Computed values

Formula & Space group & System & Theory & Remark & Result & experiment \\
\hline
Ga₂CuAu₂ & Fmm2 & - & r²SCAN & - & ρ 12.37 g/cc; mean nearest-neighbour (NN) spacing 2.532 Å; mean interatomic distance between gold and its 10 nearest neighbouring atoms 2.798 Å & - \\
ZrS₃ & P2₁/m & Al on the S site (Al_S) (site 2 of 3), 1 of 36 replaced & HSE06+D3(BJ) & - & calculated largest gap near E_F 0.832 eV; calculated occupied-unoccupied gap 0.000 eV & undoped ZrS3 (P21/m): band gap = 1.91 eV \\
Al₂Ga₃N₃SbAs & Cm & - & PET-OMat-S (machine-learned potential) & - & Debye temperature (elastic) 406.2 K & - \\
LuNaPo₂ & R3̄m & (112̄0) surface plane, film thickness 6.6 Å & PBEsol+D3 & - & VBM depth below vacuum 3.97 eV & - \\
Co3Ag2Cu3 & Cm & - & PBEsol+DMFT & - & largest long-lived d-shell local moment in the paramagnetic state 1.605 μB; largest instantaneous d-electron local moment 1.829 μB & - \\
AlMo₃W₂N₆ & P3m1 & - & r²SCAN-L & - & N(E) within ~0.4 eV of E_F 0.585 states/eV per atom & - \\
SnVS₄ & P2₁/c & - & HSE & - & net magnetization 0.23 μ_B/atom & - \\
Pt₃IrGe₄ & Pm & neutral vacancy on the Ge sublattice (V_Ge) (next to 1 Ir and 5 Pt), 32-atom host supercell & r²SCAN & - & N(E) within ~0.4 eV of E_F 0.269 states/eV per atom & - \\
Ag₅Pd₂ & C2/m & Cu on the Ag site (Cu_Ag) (site 1 of 3), 1 of 20 replaced & r²SCAN & - & unit-cell parameter a 9.003 Å; cell length b 4.020 Å; c-axis length 6.375 Å; doped-site bond distance d_avg, averaged over the 12 nearest neighbours 2.809 Å; ΔV_atom/V_atom -1.106 % & - \\
Ag₂PtY & I4/mmm & - & MS1 & - & N(E) within ~0.4 eV of E_F 0.295 states/eV per atom & - \\
Mn2Fe3Co2Ni3 & Pm & - & r²SCAN & - & N(E) within ~0.4 eV of E_F 0.837 states/eV per atom; spin polarization near the Fermi level -38.89 %; largest local magnetic moment (spin contribution) 3.285 μB & - \\
D03 Fe3Ga & Fm-3m & Pd substituting for Fe (next to 8 Fe), 1 in 24 & GGA-PBEsol & - & N(E) within ~0.4 eV of E_F 1.020 states/eV per atom; spin polarization near the Fermi level -30.52 %; total spin moment per cell 45.48 μB; largest local magnetic moment (spin contribution) 2.412 μB & - \\
NiSi & Pmmn & Bi on the Si site (Bi_Si), 1 of 16 replaced & HSE & - & N(E) within ~0.4 eV of E_F 0.266 states/eV per atom & - \\
AuScSi & P6̄m2 & (112̄0) surface plane, film thickness 8.4 Å & r²SCAN+rVV10 & - & N(E) within ~0.2 eV of E_F 0.502 states/eV per atom & - \\
Al₈LaCa₃ & R3m & neutral vacancy on the Al sublattice (V_Al) (site 2 of 4), 48-site supercell, all Δμ = 0 relative to the elemental phases & HSE & doubtful: it includes the strain energy of another functional's geometry & energy of formation 1.44 eV & - \\
Au₄Sr₂Ge₃Sb & C222 & La on the Sr site (La_Sr), 1 of 6 replaced & r²SCAN+SOC & - & N(E) within ~0.4 eV of E_F 0.353 states/eV per atom & - \\
HfGe₃Si₂N₈ & R3m & neutral vacancy on the N sublattice (V_N) (next to 3 Ge and 1 Si), 28-site supercell, all Δμ = 0 relative to the elemental phases & r²SCAN+SOC & doubtful: it includes the strain energy of another functional's geometry & energy of formation 3.95 eV & - \\
InPtRh₂ & P4/mmm & neutral vacancy on the Pt sublattice (V_Pt), 32-site supercell, all Δμ = 0 relative to the elemental phases & HSE & doubtful: it includes the strain energy of another functional's geometry & energy of formation 2.21 eV & - \\
Sr₂Ba₄N₃H₃ & C2/m & - & r²SCAN & doubtful & conduction-band effective mass 0.51 mₑ & - \\
FeTlSe₂ & C2/m & (100) surface plane, film thickness 10.3 Å & SevenNet-l3i5 (machine-learned potential) & not the ground state & specific surface energy 0.08 J m⁻² & - \\
ZnAg₃Au₁₂ & P4/mmm & neutral vacancy on the Ag sublattice (V_Ag) (site 1 of 2), 32-site supercell, all Δμ = 0 relative to the elemental phases & BEEF-vdW & doubtful: it includes the strain energy of another functional's geometry & energy of formation 0.27 eV & - \\
Nb₂B₃ & C2/c & - & r²SCAN & - & N(E) within ~0.4 eV of E_F 0.275 states/eV per atom & - \\
AuCo₄Zr & F4̄3m & neutral vacancy on the Au sublattice (V_Au), 24-atom host supercell & r²SCAN & - & N(E) within ~0.4 eV of E_F 0.943 states/eV per atom; spin polarization near the Fermi level -56.10 %; largest local magnetic moment (spin contribution) 1.804 μB & - \\
ZrCa₂O₄ & Pbam & - & GGA-PBEsol & - & bulk modulus K 132 GPa & - \\
Bi₂Ba₅O₂ & C2/m & (010) surface plane, film thickness 5.5 Å & HSE & - & calculated energy band gap 0.21 eV & - \\
PdBiSe & P213 & (001) surface, 6.4 Å film & HSE & doubtful: this k-mesh is coarse for a metal & VBM depth below vacuum 4.92 eV & - \\
Na2InRhO4 & P2/m & Ca substituting for Na (site 1 of 2), 1 in 8 & N12 & doubtful: it includes the strain energy of another functional's geometry & substitutional energy -0.97 eV & - \\
Bi₂AsS & R3̄m & - & PET-OMat-S (machine-learned potential) & - & lowest zone-centre optic mode frequency (negative when imaginary) -34.77 cm⁻¹ & - \\
K4NaAt5 & R-3m & (11-20) surface, 5.0 Å film & HSE & - & VBM depth below vacuum 5.96 eV & - \\
Al₃InPd₄La₂ & C222 & Cd on the Al site (Cd_Al) (5-fold site), 1 of 9 replaced & SevenNet-0 (machine-learned potential) & doubtful & substitutional energy 0.96 eV & - \\
Zn₃NiPt₂La₃ & P6̄2m & neutral Pt on the Zn site (Pt_Zn), 27-atom host supercell & GGA-PBEsol & - & N(E) within ~0.4 eV of E_F 0.635 states/eV per atom & - \\
SnAg₂S₂Te & Cmc2₁ & (100) surface plane, film thickness 12.3 Å & GAM & - & VBM depth below vacuum 5.40 eV & - \\